First-principles data

A sheet of TiSnSe3S was studied in HSE06 hybrid DFT, where its theoretical band gap equals 0.00 eV.

A two-dimensional crystal of orthorhombic germanium monoselenide (1 layer) was studied in HSE06@PBE, where its theoretical band gap equals 1.62 eV. In the lab, GeSe (Pnma) shows a band gap of 1.26 eV (nanostructure, 4 layers, diffuse reflectance).

The (11$\bar{2}$0) facet of Ga$_{2}$NP in P3m1, #156 (3.5 Å film) was studied in DFT (PBE), where its theoretical band gap equals 2.33 eV.

Within LAK, Mo$_{2}$As$_{3}$P in Cm, #8 is found to have a theoretical band gap of 0.00 eV.

The (110) facet of TiVGe$_{2}$Si$_{2}$ in F222, #22 (6.3 Å film) was studied in DFT (PBE), where its theoretical band gap equals 0.00 eV.

Within PBE0, zincblende aluminium antimonide is found to have a theoretical band gap of 2.48 eV. Measurements on AlSb (F-43m) find a band gap of 1.62 eV (cubic, 298 K).

BaSrTe$_{4}$O$_{12}$ in Amm2, #38 was studied in r2SCAN meta-GGA, where its theoretical band gap equals 2.54 eV.

The (100) facet of monoclinic gallia (17.9 Å film) was studied in HSE06@PBE, where its theoretical band gap equals 4.01 eV. Experiment gives bulk Ga2O3 (β, C2/m) an optical gap of 4.7 eV (single crystal, (100) face, UV transmission).

The (0001) facet of ScCd$_{3}$ in P6$_{3}$/mmc, #194 (9.6 Å film) was studied in rev-vdW-DF2, where its theoretical band gap equals 0.00 eV.

Within GW (G₀W₀@PBE), AlB$_{3}$N$_{4}$ in P$\bar{4}$3m, #215 is found to have a theoretical band gap of 5.11 eV.

Within DFT (PBEsol), the (110) surface of CoCu3 in P4/mmm (5.2 Å film) is found to have a theoretical band gap of 0.00 eV.

Within HSE06@PBE, the (11$\bar{2}$0) facet of rhombohedral LN in R3c, #161 (5.1 Å film) is found to have a theoretical band gap of 5.50 eV. In the lab, bulk LiNbO3 (R3c) shows a band gap of 4.0 eV (approximate).

BaTaNO$_{2}$ in P4/mmm, #123 was studied in DFT (PBEsol), where its theoretical band gap equals 0.21 eV. As measured, BaTaNO2 (Pm-3m) has an optical gap of 1.9 eV (powder, optical absorption edge).

Within r²SCAN+rVV10, the (100) facet of zirconium oxide (ZrO$_{2}$) in P4$_{2}$/nmc, #137 (10.9 Å film) (remark: doubtful: the cells may differ in a second way, such as a distortion that only some of them made, so their differences needn't come from the stated change) is found to have a theoretical band gap of 4.06 eV. When bulk ZrO2 (tetragonal, P42/nmc) is measured, the band gap is 5.8 eV.

The (100) surface of θ-Al2O3 in C2/m (11.5 Å film) was studied in DFT (PBE), where its theoretical band gap equals 4.52 eV. Experiment gives bulk Al2O3 (θ, C2/m) a band gap of 7.4 eV.

Within DFT (PBE), the (11$\bar{2}$0) facet of ZrMoN$_{2}$ in P$\bar{6}$m2, #187 (4.5 Å film) is found to have a theoretical band gap of 0.00 eV.

Within r2SCAN meta-GGA, the (0001) facet of Nb$_{2}$WMo$_{2}$ in R$\bar{3}$m, #166 (13.8 Å film) is found to have a theoretical band gap of 0.00 eV.

The (001) facet of α-cristobalite silicon dioxide in P4$_{1}$2$_{1}$2, #92 (7.1 Å film) was studied in r2SCAN meta-GGA, where its theoretical band gap equals 4.24 eV. In the lab, bulk SiO2 (phase not stated) shows a band gap of 9.0 eV (300 K).

Within r²SCANh, cesium hexaiodostannate(IV) double perovskite is found to have a theoretical band gap of 0.76 eV.

Within DFT (PBEsol), the (100) facet of rutile stannic oxide (11.9 Å film) is found to have a theoretical band gap of 1.44 eV. Measurements on bulk SnO2 (P42/mnm) find a band gap of 3.6 eV (bulk).

Within DFT-LDA, LaCrGe3 in P63/mmc is found to have a theoretical band gap of 0.00 eV. Experiment gives it a band gap of 0 eV (hexagonal, metallic, no gap).

The (010) facet of titanium orthosilicate (TiSiO$_{4}$) in Cmmm, #65 (12.6 Å film) was studied in HSE03, where its theoretical band gap equals 2.31 eV.

CuPt-type InAlP$_{2}$ was studied in PBE0@PBE, where its theoretical band gap equals 2.70 eV. Experimentally, Al0.5In0.5P (alloy, F-43m) has a smallest direct gap of 2.69 eV (film, 5 K).

Within DFT (PBEsol), CaMgO2 in P4/mmm is found to have a theoretical band gap of 3.26 eV.